Calculated properties

Compound, Symmetry, Case, Functional, Remark, Highest optical phonon frequency at Γ [cm-1], experimental value
ScRhNiGa, F-43m, -, GGA-PBEsol, without LO-TO splitting, 267, -
ZnTeO4, #13, +1.2% (010) biaxial strain, HSE06, without LO-TO splitting, 799, -
Ag2CdGeS4, #82, +0.75% (001) biaxial strain, r²SCAN, without LO-TO splitting, 366, -
MgB2GeN4, I-42m, -, GGA-PBEsol, without LO-TO splitting, 922, -
BaMgAu, #129, -, GGA-PBEsol, without LO-TO splitting, 248, -
Li2TlPO4, I-42m, "-1.5% uniaxial strain along [100], other dimensions held", HSE06, without LO-TO splitting, 1007, -
AcCuTeO6, #149, -, r²SCAN, without LO-TO splitting, 709, -
VCo3Al2, P4/mmm, "+2.4% uniaxial strain along [001], other dimensions held", GGA-PBEsol, without LO-TO splitting, 352, -
Mg2CdHgZn2Te6, #3, -2.4% (001) biaxial strain, GGA-PBEsol, without LO-TO splitting, 285, -
Rb2CaCd2O4, #12, -, r²SCAN, without LO-TO splitting, 506, -
HfIr7, #225, -, GGA-PBEsol, without LO-TO splitting, 201, -
ZrNi2Si2, #139, -1.5% (110) biaxial strain, r²SCAN, without LO-TO splitting, 512, -
MgScRhSn, #216, -, GGA-PBEsol, without LO-TO splitting, 255, -
GeSi10C, P3m1, -3% biaxial strain in the (0001) plane, GFN1-xTB (tight binding), without LO-TO splitting, 634, -
Sr2ZnPBi, #11, -, PET-OMAD-S+D3(BJ) (machine-learned potential), without LO-TO splitting, 378, -
SrCaAuSb, #216, -, LDA, without LO-TO splitting, 157, -
LiTlBr2, #63, -, r²SCAN, without LO-TO splitting, 341, -
K3Cd2Cl7, #139, -, GGA-PBEsol, without LO-TO splitting, 252, -
rutile MoO2, -, -, r²SCAN, without LO-TO splitting, 605, "MoO2 (monoclinic, P21/c): highest zone-centre phonon 740 cm⁻¹ (film, Raman spectroscopy)"
SrAg5, #191, -, LDA, without LO-TO splitting, 219, -
Ga4B2As3Sb3, #156, "(0001) biaxial strain, ε∥ = +1.5%, ε⊥ = 0", MACE-MPA-0 (machine-learned potential), without LO-TO splitting, 438, -
WRu2, P-1, -, HSE06, without LO-TO splitting, 247, -
TiSiC2, P-4m2, -, r²SCAN, without LO-TO splitting, 825, -
ZnGa3Si4, Imm2, -, PET-OMAD-S (machine-learned potential), without LO-TO splitting, 330, -
AlZn3, #166, -3% (0001) biaxial strain, GGA-PBEsol, without LO-TO splitting, 262, -
B2Al4AsSb5, #156, "+6.75% shear, axes [0001] and [1-100]", PET-OMAD-S (machine-learned potential), without LO-TO splitting, 542, -
K2InF5, #123, -, r²SCAN+D3(BJ)-ATM, without LO-TO splitting, 586, -
HfThBr8, #119, -, r²SCAN, without LO-TO splitting, 218, -
InPbSb2, #166, -, AM05, without LO-TO splitting, 107, -
Mg3Zn4Te7, #160, -, PET-OMat-S (machine-learned potential), without LO-TO splitting, 280, -
SnC, #136, -, rev-vdW-DF2, without LO-TO splitting, 674, -
gamma''-NbNi3, -, -, PET-OMat-S (machine-learned potential), without LO-TO splitting, 238, -